Computed values

compound	symmetry	case	measured	theory	remark	result
Nb3Mo2N5	#12	-	-	PBE	-	D(E) averaged from about 0.2 eV below to about 0.2 eV above E_F 0.495 states/eV per atom
CuAu-ordered Ga2AsP	-	(001)-plane biaxial strain: -4.5%	-	PBEsol	-	m_h* (harmonic average over directions) 0.155 m_0; strain energy per atom 38.78 meV/atom; half-trace of the in-plane stress tensor (compression negative) -6.740 GPa
HgBe2S2Se	#44	-	-	PW91	-	volume 19 Å^3/atom
InAuS3	#9	+1.5% biaxial (001) strain at constant perpendicular cell length	-	HSE06@PBE	-	calculated minimum vertical band gap 2.429 eV
CoAg2Al	#156	-	-	PW91	-	D(E) averaged from about 0.2 eV below to about 0.2 eV above E_F 0.625 states/eV per atom; average electron speed at the Fermi level 4.026 10⁵ m/s; DOS spin polarization near E_F -36.04 %
NiO	#131	+2% strain along the [100] axis, no transverse cell relaxation	-	PBE	-	lowest q = 0 optical phonon frequency ν_opt (minus sign if imaginary) 204.6 cm⁻¹
rock-salt ScSe	#225	-	volume = 20.09 Å³/atom (diffraction)	LDA+SOC	-	volume 19 Å^3/atom
MgZn5O6	#156	+2% biaxial (0001) strain at constant perpendicular cell length	-	PBE+D3	doubtful: the differences between the cells may be largely numerical noise or rounding	m_h* (harmonic average over directions) 0.642 m_0
TaNbCN	#31	-	-	LDA	-	D(E) averaged from about 0.4 eV below to about 0.4 eV above E_F 0.475 states/eV per atom; energy per atom referenced to the Imm2 atomic arrangement 0.584 meV/atom
SrBi	#63	-	-	PBEsol	-	ρ 6.884 g cm⁻³; average nearest-neighbor distance 3.398 Å; lattice parameter a 4.812 Å; b 12.57 Å; lattice constant c 4.732 Å; mean bond length between the Bi site and its 9 nearest neighbours 3.476 Å
AgGaSSe	-	freestanding sheet	-	CHGNet 0.3.0 (machine-learned potential)	-	mean 2D Young's modulus 11.47 N/m
VTaC2	#174	(11-20)-plane biaxial strain: -1.2%	-	PBE	-	strain energy per atom 2.724 meV/atom; half-trace of the in-plane stress tensor (compression negative) -3.113 GPa
Ge5Si2C	#156	[11-20] axis strained uniaxially by -1.5%	-	LDA	doubtful	D(E) averaged from about 0.2 eV below to about 0.2 eV above E_F 0.072 states/eV per atom
BePO3	-	freestanding sheet	-	HSE06	-	CBM depth below vacuum 2.8 eV
Y3GaN4	#156	-	-	PBEsol	-	calculated VBM–CBM gap 0.8 eV
K2SnCl6	#225	[110] axis strained uniaxially by +2.4%	-	r2SCAN	-	electron effective mass 0.41 m_0
MnIrIn2	Fm-3m	at 3 GPa	-	LDA	doubtful	D(E) averaged from about 0.2 eV below to about 0.2 eV above E_F 0.913 states/eV per atom; DOS spin polarization near E_F -48.81 %
PtGe2Te3	Immm	-	-	r2SCAN	-	D(E) averaged from about 0.2 eV below to about 0.2 eV above E_F 0.386 states/eV per atom
Sr2BiCrO5	#46	-	-	PBE+U	-	net spin moment 0.3 μ_B/atom
CoNiGeSi	#4	-	-	PBE	-	shortest bond length from Ge to its first coordination sphere 2.394 Å; longest Ge–neighbour distance in the first coordination sphere 2.879 Å
ilmenite NaSbO3	#148	(0001)-plane biaxial strain: +1.2%	unstrained NaSbO3 (ilmenite, R-3): band gap = 3.6 eV	revPBE	-	calculated VBM–CBM gap 2.1 eV
chalcopyrite CuAlSe2	I-42d	-1.5% biaxial strain in the (001) plane	-	PBEsol	-	relative change in the (001) interplanar spacing 1.862 %
B2 NiAl	-	(110)-plane biaxial strain: -0.8%	-	EAM (force field)	-	lowest q = 0 optical phonon frequency ν_opt (minus sign if imaginary) 320.8 cm⁻¹
MgH4As2O8	P-1	-	-	SevenNet-0 (machine-learned potential)	-	B_0 24 GPa
Sr2TiGeO6	#225	-	-	B3LYP	-	calculated VBM–CBM gap 4.7 eV
β′-TiNi2Al	-	-	-	revPBE	-	D(E) averaged from about 0.2 eV below to about 0.2 eV above E_F 0.876 states/eV per atom; average electron speed at the Fermi level 3.033 10⁵ m/s
InOF	#70	(010)-plane biaxial strain: -0.75%	unstrained InOF (Fddd): volume = 12.48 Å³/atom (diffraction)	PBE	-	volume 13 Å^3/atom
MgBi2	#191	-	-	PBE	doubtful: the cell is unstable against strain in DFT	C11 45.93 GPa; C12 64.77 GPa; C13 15.58 GPa; C33 109.0 GPa; C44 -0.97 GPa
Mn2S3O9	#176	-	-	PBE+U	-	volume 16 Å^3/atom
SnCdO2	P4mm	at 6 GPa	-	PBE+D3(BJ)	-	volume 15 Å^3/atom
6H-ZnS	-	-	ZnS (16-layer polytype, P63mc): volume = 19.78 Å³/atom (diffraction)	PBEsol	-	volume 19 Å^3/atom
Al	Im-3m	-	Al (Fm-3m): volume = 16.41 Å³/atom (diffraction)	CHGNet 0.3.0 (machine-learned potential)	-	volume 17 Å^3/atom